PBE+U run on spinel Ni₂GeO₄ finished: maximum atom-resolved spin moment = 1.780 Bohr magnetons; vs experiment: ordered moment = 2.2 μB (cubic, for Ni, 4.2 K)
GLLB-SC run on monoclinic TiGeSiO₆ (space group P2) (remark: doubtful) finished: harmonic average of the effective mass of holes over crystal directions = 3.150 m0
PBE run on tetragonal RuIrNi₂Si₈ (space group P4/mmm) finished: calculated energy band gap = 0.00 eV
PBEsol run on Ca2ZnN2 (space group I4/mmm) finished: C33 = 238.4 GPa, C44 = 28.95 GPa, polycrystalline Poisson's ratio ν (Hill average) = 0.268, longitudinal wave velocity of the polycrystalline aggregate = 6.434 km/s, transverse wave speed cT in a polycrystalline solid = 3.622 km/s, θD^el = 479.0 K
rigid-ion Morse (force field) run on orthorhombic Li₂Sn₂O₅ (space group Ccc2) finished: V/N = 15.7 Å^3/atom
PET-MAD-S 1.6+D3(BJ) (machine-learned potential) run on trigonal Hf₃S₄Se₂ (space group P3m1) finished: VRH shear modulus G = 19.10 GPa, Hill Young's modulus EH = 47.60 GPa, energy relative to the P3̄m1 ordering with 33% unlike pairs = -0.248 meV/atom
PBE run on cubic CsAlO₂ (space group Fd3̄m) (remark: doubtful) finished: harmonic average of the effective mass of holes over crystal directions = 1.674 m0
rigid-ion Morse (force field) run on Ba2SnTiO6 (space group Amm2), -1.5% uniaxial strain along [010] (remark: doubtful) finished: energy relative to the unstrained structure = 2.277 meV/atom, axial stress under uniaxial loading (tensile positive) = -3.674 GPa
PBE run on trigonal CdHfNSb (space group P3m1) finished: minimum optical phonon frequency ω_min at the Γ point (imaginary modes negative) = 59.21 cm-1
r2SCAN+rVV10 run on trigonal VMoSSe₃ (space group P3m1), cell parameters taken from TaMoSSe₃ finished: DOS near EF (about ±0.2 eV) = 0.083 states/eV per atom, near-EF spin polarization = -35.97 %, maximum atom-resolved spin moment = 1.111 Bohr magnetons
rVV10 run on SnPbSeTe (space group R3m) finished: V/N = 32.1 Å^3/atom
PBE0 run on matlockite PbFCl finished: calculated energy band gap = 5.26 eV; vs experiment: band gap = 5.2 eV (single crystal, reflection spectroscopy)
PBEsol run on Tl2Te5 (space group I4/m) finished: VRH shear modulus G = 10.93 GPa, Hill Young's modulus EH = 27.48 GPa, C11 = 38.21 GPa, C12 = 5.64 GPa, C13 = 9.81 GPa, C33 = 44.22 GPa
PBEsol run on tetragonal Ba₂HfZrO₆ (space group P4/mmm), at a pressure of 4.5 GPa finished: ΔV/V0 = -2.491 %
PBEsol run on cubic CoRuAl (space group F4̄3m), cell parameters taken from CoCuAl finished: net magnetization = 0.67 μB/atom
LDA run on orthorhombic GaAlNSb (space group Pmm2) finished: DOS near EF (about ±0.2 eV) = 0.307 states/eV per atom, avg. Fermi velocity vF = 7.538 10⁵ m/s